Calculated properties

When Li2FeNi3O8 (R-3m, no. 166) (biaxial ε_∥ = +2.25%, (0001) plane) is calculated with SevenNet-l3i5 (machine-learned potential), the ΔE vs. the undeformed cell is 5.847 meV atom⁻¹ and the average in-plane stress (σ_xx + σ_yy)/2 (tensile > 0) is 4.154 GPa.

We ran r2SCANh on Ba2BiTaO6 (Pmm2) and found that its calculated bandgap energy is 2.8 eV. In experiments on Ba2BiTaO6 (R-3), the band gap is 3.2 eV (film, 40 nm, optical absorption).

When D03 Fe3Ga (Fm-3m) is calculated with DFT-PBEsol, the atomic volume is 12 Å³/atom. When Fe3Ga (Pm-3m) is measured, the volume is 12.67 Å³/atom (diffraction).

We ran DFT-r2SCAN on B2 MnNi and found that its N(E) within ~0.2 eV of E_F is 0.494 states/eV per atom, its mean carrier speed at the Fermi energy is 4.806 10⁵ m/s, its near-E_F spin polarization is -38.54 % and its maximum spin magnetic moment on a single atom is 3.827 μ_B.

When disilver carbonate (C2/m, no. 12) (under 5 GPa) is calculated with DFT-r2SCAN (remark: doubtful), the m_h* (harmonic average over directions) is 1.555 mₑ.

We ran SevenNet-l3i5+D3(BJ) (machine-learned potential) on hafnium zirconate (Pmmn, no. 59) and found that its ΔH_f is -3.5 eV per atom.

When β-tritin tetranitride is calculated with WC, the atomic volume is 17 Å³/atom.

We ran SevenNet-l3i5 (machine-learned potential) on Ru3CoAl6 (P3m1, no. 156) (+0.5% [1-100] uniaxial strain) and found that its atomic volume is 15 Å³/atom.

We ran revPBE on WZ gallium monoarsenide (remark: without LO-TO splitting) and found that its highest-frequency Γ mode without LO–TO splitting is 251 cm⁻¹. Experiment gives GaAs (P63mc) a highest zone-centre phonon of 267 cm⁻¹ (nanostructure, Raman scattering at room temperature).

We ran DFT-PBEsol on niobia (Cmmm, no. 65) and found that its ΔH_f is -2.7 eV per atom. As measured, Nb2O5 (phase not stated) has a formation enthalpy of -462.96 kcal/mol, or -2.868 eV/atom (298 K).

When MgZnSiO4 (Imma) is calculated with DFT-PBEsol, the longest center-to-vertex distance in the O coordination polyhedron is 1.671 angstrom.

We ran CHGNet 0.3.0 (machine-learned potential) on MgCu6Zn (P4/mmm, no. 123) and found that its atomic volume is 13 Å³/atom.

We ran r2SCAN+rVV10 on NbWSTe3 (P3m1, no. 156) and found that its atomic volume is 24 Å³/atom.

When WMo2N3 (Cmc21) (at 7.5 GPa) is calculated with optB88-vdW, the calculated bandgap energy is 0.0 eV.

We ran DFT-PBE on In2PN (P3m1, no. 156) and found that its density is 5.433 g/cm3, its average distance from each atom to its closest neighbor is 2.296 angstrom, its unit cell dimension a is 3.875 angstrom, its unit cell dimension c is 6.454 angstrom and its mean bond length between the N site and its 4 nearest neighbours is 2.283 angstrom.

We ran DFT-PBE on AgCu2Al2 (R3m) and found that its atomic volume is 15 Å³/atom.

When SrYbMg4Bi4 (C2/m, no. 12) is calculated with SevenNet-0 (machine-learned potential), the minimum optical phonon frequency ω_min at the Γ point (imaginary modes negative) is 25.50 cm⁻¹.

When HfSi5N8 (I-4) is calculated with DFT-PBEsol (remark: doubtful), the m_h* (harmonic average over directions) is 2.042 mₑ.

When 1T-hafnium(IV) sulfide (biaxial ε_∥ = -0.5%, (0001) plane) is calculated with MACE-MPA-0+D3(BJ) (machine-learned potential), the atomic volume is 21 Å³/atom.

We ran PET-OMat-S (machine-learned potential) on IrCoNiAl3 (P3m1, no. 156) and found that its ΔH_f is -0.7 eV per atom.

When zirconium orthogermanate (P-4m2, no. 115) is calculated with MS2, the average electron effective mass is 0.26 mₑ.

We ran DFT-PBEsol on MgTa2O6 (P42/mnm) (remark: without LO-TO splitting) and found that its highest-frequency Γ mode without LO–TO splitting is 878 cm⁻¹.

When BaCaSn2O6 (Amm2, no. 38) is calculated with DFT-PBEsol, the atomic volume is 14 Å³/atom.

We ran WC on trigonal barium silicide (P-3m1, no. 164) and found that its atomic volume is 25 Å³/atom. As measured, BaSi2 (P-3m1) has a volume of 25.20 Å³/atom (diffraction).